We ran DFT-HSE06 on CaCu2S2 (P-3m1) and found that its theoretical direct band gap is 2.377 eV. We ran r2SCAN+rVV10 on a two-dimensional crystal of GeInTe (R-3m) (2-layer) (remark: doubtful: the gap is so narrow that the bands may be crossed or inverted) and found that its theoretical direct band gap is 0.155 eV. When the (1 0 0) facet of zinc tantalate (Imm2) (thickness t = 11.3 Å) is calculated with DFT-HSE06, the theoretical direct band gap is 5.227 eV. In the lab, bulk ZnTa2O6 (Pbcn) shows a band gap of 4.36 eV. When Tl2HgGeTe4 (I-42m) is calculated with DFT-HSE06, the theoretical direct band gap is 0.965 eV. We ran DFT-HSE06 on the (1 0 0) facet of alpha-divanadium pentoxide (thickness t = 7.1 Å) and found that its theoretical direct band gap is 4.017 eV. In experiments on bulk V2O5 (Pmmn), the smallest direct gap is 2.3 eV (powder, diffuse reflectance). We ran HISS on the (11-20) surface of HgInPSe (R3m) (8.4 Å film) and found that its theoretical direct band gap is 1.996 eV. When AlIn2P3 (Cm) is calculated with TASK, the theoretical direct band gap is 2.616 eV. When a two-dimensional crystal of Re2S3Se (P-1) (2-layer) is calculated with N12-SX, the theoretical direct band gap is 1.762 eV. We ran DFT-HSE06 on the (0 0 1) facet of CoGeTe (Pbca) (thickness t = 5.5 Å) and found that its theoretical direct band gap is 0.754 eV. Experimentally, bulk CoGeTe (orthorhombic, Pbca) has a band gap of 0.6 eV (approximate). When the (1 1 0) facet of CsPSSe2 (Immm) (thickness t = 17.0 Å) is calculated with DFT-HSE06, the theoretical direct band gap is 2.527 eV. We ran DFT-HSE06 on RbTlI2 (R-3m) and found that its theoretical direct band gap is 3.889 eV. When AgAt (F-43m) is calculated with DFT-HSE06, the theoretical direct band gap is 1.480 eV.